PMnO3 (P4mm) / rev-vdW-DF2 (remark: not the ground state) / volume per atom 11.6 A^3/atom
AgTaO3 (R-3c), uniaxial [0001] strain of -0.75% / LDA / volume per atom 11.6 A^3/atom; vs observed: unstrained AgTaO3 (R3c): volume = 12.10 Å³/atom (diffraction)
Li2CuTeS3I (Cm) / PBE / volume per atom 24.2 A^3/atom
CuHFCl (R3m), +1% biaxial strain in the (0001) plane / LDA / volume per atom 15.6 A^3/atom
CSi3 (R3m), ε_biax = +1.2% in the (0001) plane / GFN1-xTB (tight binding) / volume per atom 16.6 A^3/atom
TiWO5 (Pm), ε_biax = +1% in the (001) plane / r²SCAN / volume per atom 12.1 A^3/atom
RbLaS2 (R-3m), uniaxial [0001] strain of +0.8% / MACE-MPA-0+D3(BJ) (machine-learned potential) / volume per atom 30.2 A^3/atom; vs observed: unstrained RbLaS2 (R-3m): volume = 30.54 Å³/atom (293 K, diffraction)
ordered MoSe0.25Te1.75 (P3m1) / LDA / volume per atom 23.1 A^3/atom
B2 RuSi / PBE / volume per atom 12.7 A^3/atom
MgTiH3 (Cmcm) / PET-OMAD-S (machine-learned potential) / volume per atom 8.8 A^3/atom
Ba3Zr2TiO9 (P4/mmm) / MACE-MPA-0 (machine-learned potential) / volume per atom 14.7 A^3/atom
ordered In0.8Ga0.2Sb (Imm2), uniaxial [001] strain of -1.2% / r²SCAN / volume per atom 33.8 A^3/atom